First-principles data

| Compound | Symmetry | System | Theory | Remark | Result | observed |
|---|---|---|---|---|---|---|
| calcium metagermanate perovskite | Pnma, orthorhombic | +0.5% uniaxial strain along [001] | r2SCAN meta-GGA | without LO-TO splitting | highest zone-center phonon frequency 792 cm-1 | - |
| TaNiP | P63/mmc | - | DFT-LDA | - | density of states within about 0.2 eV of the Fermi level 0.333 states/eV per atom | - |
| ordered GaP0.75As0.25 | P3m1, trigonal | +1% biaxial strain in the (11-20) plane | r2SCAN meta-GGA | - | lowest optical phonon at the zone centre (negative if imaginary) 59.60 cm⁻¹; mean electronic relative permittivity 9.692; long-wavelength refractive index (mean over directions) 3.113 | - |
| lead lanthanum niobium oxide (Pb2LaNbO6) | I4/m, tetragonal | - | DFT (PBEsol) | - | formation energy -2.25 eV/atom | - |
| ordered GaP0.6Sb0.4 | Imm2, orthorhombic | - | SOGGA11 | doubtful: it includes the strain energy of another functional's geometry | formation energy -0.18 eV/atom | - |
| Ti-Mo-Cu compound Ti4MoCu3 | P4/mmm, tetragonal | - | DFT (PBEsol) | - | spin polarisation near the Fermi level -0.87 %; largest spin moment on one atom 0.577 μB | - |
| PNSe | P3_2, trigonal | - | DFT-LDA | - | bulk modulus 48 GPa | - |
| Ni-In compound Ni3In | I4/mmm, tetragonal | - | MS-PBEl | - | volume 12.6 Å³/atom | - |
| ordered In0.5Al0.5P0.25As0.75 | P-4m2, tetragonal | +2% biaxial strain in the (110) plane, other dimensions held | HSE06 hybrid DFT | without LO-TO splitting | highest zone-center phonon frequency 365 cm-1 | - |
| NiAs-type niobium monosulfide | P6_3/mmc, hexagonal | - | DFT-LDA | - | lowest optical phonon at the zone centre (negative if imaginary) 158.3 cm⁻¹ | - |
| ordered In0.25Ga0.5Al0.25As | Pmm2, orthorhombic | +2.4% biaxial strain in the (100) plane | DFT-LDA | - | energy relative to the unstrained cell 12.06 meV/atom; mean in-plane stress, positive in tension 3.326 GPa | - |
| GaBP2 | P3m1, trigonal | - | r2SCAN meta-GGA | - | calculated smallest direct gap 0.761 eV | - |
| Sr2GeO4 | I4/mmm | - | r2SCAN meta-GGA | - | lattice constant a 3.840 Å; lattice constant c 12.38 Å; density 5.674 g/cm³; mean distance to the nearest neighbour 2.078 Å; shortest distance from Ge to its first shell of neighbours 1.902 Å; longest distance from Ge to its first shell of neighbours 1.920 Å | - |
| Hf-Co-Al compound Hf4CoAl | I422, tetragonal | - | DFT (PBEsol) | - | lowest optical phonon at the zone centre (negative if imaginary) -47.77 cm⁻¹ | - |
| Al2S2Se | Imm2, orthorhombic | - | DFT (PBEsol) | - | mean electron effective mass 0.38 m_e | - |
| nickel gold silicide (NiAu2Si) | I-4m2, tetragonal | - | PET-OMat-S (machine-learned potential) | - | volume 15.0 Å³/atom | - |
| cadmium magnesium zinc telluride (Cd2MgZn3Te6) | P1, triclinic | - | TASK | - | mean electron effective mass 0.16 m_e | - |
| ordered PdIn0.5Al0.5 | P6_3/mmc, hexagonal | - | MACE-MPA-0 (machine-learned potential) | - | shear modulus (Hill average) 36.70 GPa; Young's modulus (Hill average) 98.74 GPa; energy relative to the P4/mmm structure 66.83 meV/atom; Poisson's ratio (Hill average) 0.345; longitudinal speed of sound in a polycrystal 4.278 km/s; transverse speed of sound in a polycrystal 2.080 km/s | - |
| V-Cr-W compound V3Cr4W5 | Imm2, orthorhombic | - | SevenNet-0 (machine-learned potential) | - | volume 14.0 Å³/atom | - |
| magnesium telluromolybdate (MgMoTeO6) | P312, trigonal | - | r2SCAN meta-GGA | - | formation energy -1.81 eV/atom | - |
| SrMgZnGa2 | I-4m2 | - | DFT (PBEsol) | - | resistivity times mean free path, ρλ (in the basal plane) 16.51 10⁻¹⁶ Ω m²; resistivity times mean free path, ρλ (along c) 10.79 10⁻¹⁶ Ω m²; Poisson's ratio (Hill average) 0.223; longitudinal speed of sound in a polycrystal 4.443 km/s; transverse speed of sound in a polycrystal 2.654 km/s; elastic Debye temperature 314.9 K | - |
| barium gold gallium germanide (BaAu2GaGe) | I-4m2, tetragonal | - | DFT (PBEsol) | - | bulk modulus 74 GPa | - |
| MAX-phase GaTa2C | - | +1.2% uniaxial strain along [1-100] | DFT (PBEsol) | - | density of states within about 0.2 eV of the Fermi level 0.388 states/eV per atom; energy relative to the unstrained cell 1.582 meV/atom; uniaxial stress, positive in tension 3.080 GPa | - |
| InAsS3 | Cmc2_1, orthorhombic | - | r2SCAN+D3(BJ) | - | lowest optical phonon at the zone centre (negative if imaginary) 11.98 cm⁻¹ | - |
| ordered Ga0.4Al0.6As | R3m, rhombohedral | - | PET-OMat-S+D3(BJ) (machine-learned potential) | without LO-TO splitting | highest zone-center phonon frequency 383 cm-1 | - |
| CuCNS | P63mc | - | r2SCAN+D3(BJ) | without LO-TO splitting | highest zone-center phonon frequency 2213 cm-1 | CuCNS (3-layer polytype, R3m): highest zone-centre phonon 2173 cm⁻¹ (powder, Raman) |
| ordered RbCl0.25Br0.75 | Pm-3m, cubic | -1.2% uniaxial strain along [110] | HSE06 hybrid DFT | - | calculated smallest direct gap 5.517 eV; energy relative to the unstrained cell 0.265 meV/atom; uniaxial stress, positive in tension -0.171 GPa | - |
| Nb3HfS6Te2 | P3m1, trigonal | - | HSE06+D3(BJ) | - | volume 20.4 Å³/atom | - |
| cerium tin oxide (CeSnO4) | P4/mmm, tetragonal | - | DFT (PBEsol) | - | lowest optical phonon at the zone centre (negative if imaginary) -229.8 cm⁻¹ | - |
| ordered Ge0.125Si0.875 | P-4m2, tetragonal | -4.5% uniaxial strain along [001] | PBEsol on HSE06 bands+SOC | - | electron mobility at 300 K (mean over directions) 1381 cm²/(V s); electron mobility at 300 K (along the stress) 225.6 cm²/(V s); electron mobility at 300 K (across the stress, on average) 1959 cm²/(V s); hole mobility at 300 K (mean over directions) 6386 cm²/(V s); hole mobility at 300 K (along the stress) 6858 cm²/(V s); hole mobility at 300 K (across the stress, on average) 6150 cm²/(V s) | - |
| aluminum diboride (AlB2) | P6/mmm, hexagonal | - | r2SCAN-L | - | volume 8.4 Å³/atom | - |
| In2GaAlAs4 | Pmm2 | - | r2SCAN meta-GGA | - | formation energy -0.45 eV/atom | - |